Simulation summary

1. LiAlSi2O6 (C222, no. 21), sulfur-on-oxygen substitution (3-fold site), site fraction 1/18: HSE06 hybrid DFT calculated widest gap in the density of states around EF 5.878 eV, calculated E_LUMO − E_HOMO 5.878 eV
2. Ga5AlP6 (Pmm2, no. 25): WC calculated widest gap in the density of states around EF 1.502 eV, calculated E_LUMO − E_HOMO 1.502 eV
3. Mg5NiO6 (C2/m, no. 12): PBEsol+U calculated widest gap in the density of states around EF 3.483 eV, calculated E_LUMO − E_HOMO 3.483 eV
4. BiSb3SeTe5, two-dimensional (2D) nanosheet: HSE06@PBE calculated widest gap in the density of states around EF 1.122 eV, calculated E_LUMO − E_HOMO 1.122 eV
5. InAlS3 (C2/m, no. 12), neutral aluminum interstitial, 30-atom host supercell: rVV10 (remark: doubtful: the moment doesn't fit the electron count, so bands are partly filled on this k-mesh) calculated widest gap in the density of states around EF 0.508 eV, calculated E_LUMO − E_HOMO 0.000 eV
6. K2CuIrH6 (P-3m1, no. 164): MS-B86bl calculated widest gap in the density of states around EF 2.141 eV, calculated E_LUMO − E_HOMO 2.141 eV
7. Cs2LaLuS4 (P-3m1, no. 164), neutral hydrogen interstitial defect, 32-atom host supercell: RS-DDH calculated widest gap in the density of states around EF 1.528 eV, calculated E_LUMO − E_HOMO 1.146 eV, total magnetization of the cell 1 Bohr magnetons, largest on-site spin moment 0.154 Bohr magnetons
8. ordered Cd0.8Zn0.2S0.2Te0.8 (Cm, no. 8): r2SCAN meta-GGA calculated widest gap in the density of states around EF 1.084 eV, calculated E_LUMO − E_HOMO 1.084 eV
9. Na2PdS2 (Cmc21, no. 36), oxygen-on-sulfur substitution (5-fold site), site fraction 1/20: HISS+SOC calculated widest gap in the density of states around EF 2.659 eV, calculated E_LUMO − E_HOMO 2.659 eV
10. Ca2LaRuO6 (Pc), Na substituting for Ca (6-fold site), 1 in 8: HISS (remark: not the ground state; doubtful) calculated widest gap in the density of states around EF 1.696 eV
11. monoclinic hafnium oxide: HSE06 hybrid DFT calculated widest gap in the density of states around EF 5.719 eV, calculated E_LUMO − E_HOMO 5.719 eV; vs experimental value: band gap = 5.8 eV (monoclinic)
12. Sr2Bi2O5 (P21/m, no. 11), zirconium-on-bismuth substitution (site 1 of 2), site fraction 1/8: HSE06 hybrid DFT calculated widest gap in the density of states around EF 3.116 eV, calculated E_LUMO − E_HOMO 0.000 eV
13. NiPbF6 (R-3, no. 148): HSE06 hybrid DFT calculated widest gap in the density of states around EF 2.970 eV, calculated E_LUMO − E_HOMO 2.970 eV, largest on-site spin moment 1.790 Bohr magnetons
14. ordered Mg0.25Cd0.75Te (Cm, no. 8), antimony-on-tellurium substitution (site 3 of 4), site fraction 1/24: DFT-LDA calculated widest gap in the density of states around EF 0.759 eV, calculated E_LUMO − E_HOMO 0.000 eV
15. Zn7S6Se (R3m): HSE06 hybrid DFT calculated widest gap in the density of states around EF 2.797 eV, calculated E_LUMO − E_HOMO 2.797 eV
16. post-perovskite MgGeO3 (Cmcm), Ru substituting for Ge, 1 in 6: r2SCAN meta-GGA (remark: doubtful) calculated widest gap in the density of states around EF 1.358 eV; vs experimental value: undoped MgGeO3 (Pbca): optical gap = 5.68 eV (polycrystal, 295 K, diffuse reflectance)